HSE06 gives ordered Ga0.8Al0.2Sb0.6As0.4 (Imm2) a computed direct gap E_g,dir of 0.806 eV.
DD-r2SCANH predicts that GaScLi2S4 (I-4) has a computed direct gap E_g,dir of 4.885 eV.
HSE06 gives CsAlSeS (Ama2) a computed direct gap E_g,dir of 3.976 eV.
HSE06 gives Ag3P11 (Cm) a computed direct gap E_g,dir of 1.867 eV.
LDA gives Si2CGe (I-42d) (-0.75% biaxial strain in the (001) plane) a computed direct gap E_g,dir of 0.488 eV.
HSE06+D3 gives Bi2OS2 (P4/nmm) (+3% biaxial strain in the (001) plane, other dimensions held) a computed direct gap E_g,dir of 1.340 eV, an E_strain of 24.39 meV per atom and a ⟨σ_∥⟩ (tension positive) of 5.813 GPa. Experiment gives Bi2OS2 (P4/nmm) an optical gap of 0.99 eV (from a Tauc plot that assumes a direct transition, at an unstated temperature, by diffuse reflectance, on a powder).
rVV10 gives AsNO (Cc) a computed direct gap E_g,dir of 2.671 eV.
BLYP gives CdFeCs2C6N6 (Fm-3m) (at 8 GPa) a computed direct gap E_g,dir of 4.849 eV.
PBEsol gives GaAlO3 (R-3) a computed direct gap E_g,dir of 4.210 eV. In the lab, GaAlO3 (alloy, R-3c) shows a band gap of 6.45 eV (film, XPS energy-loss onset).
HSE06 gives LuBr2Cl (P1) a computed direct gap E_g,dir of 5.619 eV.
MS2 gives TlHfS2Cl (P21/m) a computed direct gap E_g,dir of 1.600 eV.
DD-r2SCANH gives CdK4N2 (R-3m) a computed direct gap E_g,dir of 1.875 eV.